V3Si2O8 in P21/c, ion: Cu, by: interstitial, directions: 1; a learned potential (on structures that it relaxed and DFT didn't); migration barrier for interstitial Cu along the easiest path, by a learned potential 3.00 eV
Ti2O(110) slab in Pnnm; r²SCAN; surface energy 2.29 J/m²
NdLuO3 in Pnma, (100) surface; band alignment (HSE06, as a correction to r2SCAN) (remark: about 0.4 eV more on a face of like energy; 4f levels left out); barrier for holes from InP by HSE06 1.00 eV; limiting barrier from InP by HSE06 at the most stable face 1.00 eV
FeTcTi2(210) slab in P4/mmm; r²SCAN; surface energy 2.65 J/m²
Y2Cs3I9 in C2/c; PBEsol ΔSCF, scaled to measurement; energy of Ce³⁺'s lowest 4f-5d absorption 3.18 eV; energy of Ce³⁺'s 5d-4f emission 2.61 eV
ReAuN2(11-22) slab in P-6m2; r²SCAN; work function 5.04 eV
NaCo2O4 in R-3m; r²SCAN; energy above competing phases 8 meV/atom; states at Fermi level 0.25 per eV per atom
HfSr4O6 in R-3c; r²SCAN; mean surface energy of the equilibrium shape 0.98 J/m²; share of the equilibrium shape on its main form of face 44 %; flatness of the equilibrium shape 1; elongation of the equilibrium shape 1.4; sphericity of the equilibrium shape 0.94; formation energy of a 5 nm particle -3.093 eV per atom
BeLi2O2 in Pna21; r²SCAN; volume 7.4 Å³ per atom
MnSi2 in Fddd; r²SCAN; largest atomic moment 1.55 μB; magnetisation 0.00 T; size of the spin polarisation at Fermi level 0.00 %; lead of parallel spins over the best other order -12 meV per magnetic atom
Ni7Ca2 in R-3m; r²SCAN; density 6.51 g/cm³; energy above competing phases -3 meV/atom; cohesive energy 4.19 eV/atom; states at Fermi level 0.72 per eV per atom
PbIn2Ti3Hf4B6N2 in P3m1; r²SCAN (remark: the magnetic order is undecided); magnetic moment 0.01 μB per atom